According to DFT (LDA), Al1 In3 Sc1 Te6 Y1 (space group C2) has a density of states within about 0.4 eV of the Fermi level of 0.252 states/eV per atom and an energy of mixing from YSc2In3Te6 and YAl2In3Te6 in the C2/m structure of 7.369 meV/atom.

According to hybrid DFT (HSE06), a neutral Cu interstitial in Ge3 P4 (space group P-43m) (28-site supercell) has a calculated widest gap near the Fermi level of 0.720 eV and a calculated gap between filled and empty levels of 0.000 eV.

According to vdW-DF3-opt2, the (101) surface of LaSc5Al4 (space group P4/mmm) (13.2 Å film) (remark: doubtful: it includes the strain energy of another functional's geometry) has a surface energy of 1.5 J/m².

According to optPBE-vdW, a neutral Mg-on-Pt antisite (site 3 of 5) in Mg3Pt12Ge (space group P4/mmm) (32-atom cell) has a density of states within about 0.4 eV of the Fermi level of 0.641 states/eV per atom.

According to DFT (r2SCAN), the (100) surface of Nb8Mn (space group I4/mmm) (4.8 Å film) has a mean distance to the nearest neighbour of 2.647 Å, a distance between the film's outermost nuclei of 2.817 Å and a shortest distance between two atoms of 2.582 Å.

According to PET-MAD-S 1.6 (machine-learned potential), the (11-20) surface of KNaHg2Br6 (space group R-3) (7.1 Å film) (remark: doubtful: the cells may differ in a second way, such as a distortion that only some of them made, so their differences needn't come from the stated change) has a surface energy of 0.1 J/m².

At the HISS level, ordered Hg<sub>0.4</sub>Zn<sub>0.6</sub>Se<sub>0.4</sub>Te<sub>0.6</sub> (space group R3m) shows a calculated smallest direct gap of 1.062 eV.

At the PET-OMat-S (machine-learned potential) level, Co substituting for Fe (8-fold site) in Al6 Fe5 (space group C2/m) (1 out of 15) shows a substitution energy of -0.7 eV.

According to hybrid DFT (HSE06), the (101) surface of Ta5W4Zn (space group P4/mmm) (9.5 Å film) has a calculated band gap of 0.0 eV.

According to GW (G₀W₀@PBEsol), ordered In<sub>0.25</sub>Al<sub>0.75</sub>P (space group R3m) has a calculated widest gap near the Fermi level of 1.708 eV and a calculated gap between filled and empty levels of 1.708 eV.

At the DFT-PBEsol level, the (110) surface of ordered Rb<sub>0.5</sub>K<sub>0.5</sub>Au (space group Amm2) (10.0 Å thick) shows an ionization potential of 3.1 eV.

At the DFT-PBEsol level, ordered CdSnAs<sub>0.5</sub>P<sub>1.5</sub> (space group Fmm2) shows an energy of mixing from CdSnAs2 and CdSnP2 in the P-4m2 structure of 2.193 meV/atom.

According to DFT (r2SCAN), K2 Mg1 S4 Sn1 (space group I-42m) has an elastic constant C33 of 95.63 GPa, an elastic constant C44 of 12.75 GPa, a Poisson's ratio (Hill average) of 0.245, a longitudinal speed of sound in a polycrystal of 4.170 km/s, a transverse speed of sound in a polycrystal of 2.423 km/s and an elastic Debye temperature of 273.5 K.

At the DFT (LDA) level, Heusler TiCo2Sn (space group Fm-3m) shows a net moment of 0.4 μB per atom. Experimentally, it has a saturation moment per atom of 0.5275 μB.

At the MACE-MPA-0 (machine-learned potential) level, ordered Al<sub>4</sub>P<sub>2.5</sub>As<sub>0.5</sub>Bi (space group Pm) shows a volume of 23 Å³ per atom.

At the hybrid DFT (HSE06) level, GeBiSbTe4 (space group Cm) shows a calculated band gap of 0.5 eV. As measured, GeBiSbTe4 (trigonal, R-3m) has a band gap of 0.2 eV.

According to DFT (r2SCAN), the (11-20) surface of Co4 Fe1 Ni2 (space group R3m) (6.1 Å thick) has a net moment of 1.7 μB per atom.

At the DFT (r2SCAN) level, P substituting for Te (site 1 of 2) in Sn2 Sr1 Te3 (space group C2/m) (1 out of 15) shows a lattice constant a of 7.863 Å, a lattice constant b of 13.79 Å, a lattice constant c of 4.570 Å, a mean distance from the doped site to its 6 nearest neighbours of 2.928 Å and a change in volume per atom of -2.296 %.

At the MACE-MPA-0 (machine-learned potential) level, Co1 Rh2 Ti2 Zr1 (space group I4mm) shows a volume of 15 Å³ per atom.

At the DFT (LDA) level, a neutral vacancy on the Se sublattice (site 4 of 4) in Cr5 Na1 Se8 (space group C2/m) (28-site supercell) shows a calculated gap between filled and empty levels of 0.000 eV.

According to hybrid DFT (HSE06), a neutral vacancy on the Si sublattice (site 1 of 8) in Ni1 Si8 Ti4 Zr3 (space group Pm) (32-site supercell) has a density of states within about 0.4 eV of the Fermi level of 0.424 states/eV per atom.

According to DFT-PBEsol, ordered Sn<sub>0.2</sub>Ge<sub>0.8</sub> (space group I4<sub>1</sub>/a) has a density of states within about 0.2 eV of the Fermi level of 0.022 states/eV per atom, a shear modulus (Hill average) of 39.68 GPa, a Young's modulus (Hill average) of 97.67 GPa, an elastic constant C11 of 106.1 GPa, an elastic constant C12 of 33.56 GPa and an elastic constant C13 of 41.35 GPa.

According to MACE-MPA-0 (machine-learned potential), Ga1 Ge1 Pt1 (space group F-43m) has a bulk modulus of 99 GPa.

According to r²SCAN+D3(BJ), a sheet of WMoS3Se (space group Pmn21) (1 layer) (remark: doubtful) has an electron affinity of 4.3 eV.

At the DFT (r2SCAN) level, Bi4 Cd1 Ga4 S1 (space group R3m) shows a lattice constant a of 4.445 Å, a lattice constant c of 53.94 Å, a density of 6.797 g/cm³, a mean distance to the nearest neighbour of 2.646 Å and a shortest distance between two atoms of 2.328 Å.

At the DFT-PBEsol level, the (010) surface of Au2GeBi2 (space group P-1) (18.0 Å film) shows a density of states within about 0.2 eV of the Fermi level of 0.423 states/eV per atom.

At the HISS level, the (101) surface of Mg5Ni (space group P4/mmm) (9.0 Å film) shows a calculated band gap of 0.0 eV.

At the r²SCAN+rVV10 level, a two-dimensional crystal of Br2 Cu1 (space group C2/m) (3-layer stack) shows a density of states within about 0.2 eV of the Fermi level of 0.735 states/eV per atom.

According to r²SCAN+rVV10, a neutral N vacancy in AlB3N4 (space group P-43m) (64-atom cell, from the pure elements) (remark: doubtful: it includes the strain energy of another functional's geometry) has a defect formation energy of 5.2 eV.

At the DFT-PBEsol level, Cl substituting for Se in Zr2Se (space group P63/mmc) (1 in 8) shows a density of states within about 0.4 eV of the Fermi level of 0.659 states/eV per atom.

At the DFT-PBEsol level, Ga4 Pd1 Rh2 Y1 (space group R-3m) shows an elastic constant C33 of 142.8 GPa, an elastic constant C44 of 50.85 GPa, a Poisson's ratio (Hill average) of 0.341, a longitudinal speed of sound in a polycrystal of 4.571 km/s, a transverse speed of sound in a polycrystal of 2.245 km/s and an elastic Debye temperature of 296.8 K.

According to HSE12, a two-dimensional crystal of Hf1 Mo2 O8 has a calculated widest gap near the Fermi level of 5.314 eV and a calculated gap between filled and empty levels of 5.314 eV.